Simulation summary

RbCaBi (P4/nmm) by HSE06 -> theoretical least direct gap 1.63 eV, theoretical band gap with spin-orbit coupling 1.13 eV, theoretical least direct gap with spin-orbit coupling 1.18 eV
monoclinic cesium molybdenum selenide (Cs3MoSe3) (C2/m) by HSE06 -> theoretical least direct gap 1.76 eV, theoretical band gap with spin-orbit coupling 1.64 eV
monoclinic barium vanadium oxide (Ba2VO4) (P21/c) by r²SCAN+U -> theoretical least direct gap 1.18 eV
trigonal cesium lutetium scandium sulfide (Cs2LuScS4) (P-3m1) by HSE06 -> theoretical least direct gap 3.71 eV, theoretical band gap with spin-orbit coupling 2.75 eV
monoclinic cesium beryllium oxide (Cs2BeO2) (C2/m) by r²SCAN -> theoretical least direct gap 3.09 eV
monoclinic lithium cobalt fluoride (Li2CoF4) (C2/m) by r²SCAN+U -> theoretical least direct gap 3.80 eV
monoclinic sodium uranium neptunium selenide (Na2UNp2Se6) (C2/m) by HSE06 -> theoretical least direct gap 1.70 eV
SrNdH5 (I41md) by HSE06 (remark: 4f levels left out) -> theoretical least direct gap 1.54 eV
rhombohedral sodium silver manganese chloride (Na3Ag3MnCl8) (R-3m) by HSE06 -> theoretical least direct gap 4.28 eV
rhombohedral NaZnHSe (R-3m) by HSE06 -> theoretical least direct gap 3.29 eV, theoretical band gap with spin-orbit coupling 3.25 eV
rhombohedral yttrium titanium tin oxide (Y4Ti3SnO14) (R-3m) by HSE06 -> theoretical least direct gap 4.79 eV, theoretical band gap with spin-orbit coupling 4.76 eV, theoretical least direct gap with spin-orbit coupling 4.76 eV
triclinic silver palladium gold bromide (Ag2PdAuBr6) (P1) by r²SCAN+rVV10 -> theoretical least direct gap 0.45 eV, theoretical band gap with spin-orbit coupling 0.38 eV
cubic actinium zinc cobalt oxide (Ac2ZnCoO6) (Fm-3m) by HSE06 -> theoretical least direct gap 2.47 eV, theoretical band gap with spin-orbit coupling 1.97 eV
triclinic K2Se2O5 (P1) by HSE06 -> theoretical least direct gap 5.17 eV, theoretical band gap with spin-orbit coupling 4.86 eV
rhombohedral rubidium lithium beryllium chloride (RbLiBe2Cl6) (R-3) by r²SCAN+rVV10 -> theoretical least direct gap 6.43 eV
trigonal Cs3H2I (P-3m1) by r²SCAN+rVV10 -> theoretical least direct gap 2.95 eV, theoretical band gap with spin-orbit coupling 2.93 eV
tetragonal bismuth aluminum oxide (BiAlO3) (I4/mcm) by r²SCAN -> theoretical least direct gap 2.18 eV, theoretical band gap with spin-orbit coupling 1.61 eV
trigonal WSeS (P-3m1) by GW (G0W0 from r²SCAN) -> theoretical least direct gap 1.29 eV, quasiparticle weight at valence top 0.76, quasiparticle weight at conduction bottom 0.76, theoretical band gap with spin-orbit coupling 1.08 eV, theoretical least direct gap with spin-orbit coupling 1.08 eV; vs experimental value: WSeS (P3m1): optical gap 1.89 eV (film, 1 layer, 4 K, reflectance contrast and photoluminescence); WSeS (alloy, P63/mmc): optical gap 1.77 eV (1 layer, micro-photoluminescence peak)
triclinic barium plutonium oxide (Ba5Pu2O12) (P-1) by HSE06 -> theoretical least direct gap 3.42 eV
triclinic Cu9(PO4)8 (P-1) by HSE06 -> theoretical least direct gap 0.24 eV
orthorhombic TiAt2Br (Amm2) by HSE06 -> theoretical least direct gap 1.50 eV, theoretical band gap with spin-orbit coupling 1.21 eV, theoretical least direct gap with spin-orbit coupling 1.43 eV
trigonal CsKPH (P3m1) by HSE06 -> theoretical least direct gap 2.35 eV, theoretical band gap with spin-orbit coupling 1.98 eV
monoclinic thallium indium gallium chloride (TlIn2GaCl4) (P2/m) by HSE06 -> theoretical least direct gap 2.00 eV, theoretical band gap with spin-orbit coupling 1.93 eV, theoretical least direct gap with spin-orbit coupling 1.93 eV
monoclinic lithium calcium yttrium selenide (LiCa2YSe4) (P2/m) by HSE06 -> theoretical least direct gap 2.11 eV, theoretical band gap with spin-orbit coupling 1.97 eV, theoretical least direct gap with spin-orbit coupling 1.97 eV
rhombohedral potassium actinium protactinium sulfide (K3Ac3PaS8) (R-3m) by HSE06 -> theoretical least direct gap 2.00 eV
C12H12F6N4Si (P-1) by HSE06 -> theoretical least direct gap 4.54 eV, theoretical band gap with spin-orbit coupling 4.45 eV
trigonal cesium cadmium indium bromide (Cs3Cd2InBr8) (P-3m1) by r²SCAN+rVV10 -> theoretical least direct gap 2.75 eV
monoclinic CsCrO3F (Cc) by HSE06 -> theoretical least direct gap 4.44 eV, theoretical band gap with spin-orbit coupling 4.44 eV
monoclinic Mg2P2Se6 (C2/m) by HSE06 -> theoretical least direct gap 2.90 eV, theoretical band gap with spin-orbit coupling 2.88 eV
KLiMn2Si4O12 (C2/m) by HSE06 -> theoretical least direct gap 4.34 eV
monoclinic barium strontium neptunium oxide (Ba2SrNpO6) (P21/c) by r²SCAN -> theoretical least direct gap 2.28 eV, theoretical band gap with spin-orbit coupling 1.93 eV
monoclinic SbO(PO4) (C2/c) by r²SCAN -> theoretical least direct gap 3.70 eV, theoretical band gap with spin-orbit coupling 3.70 eV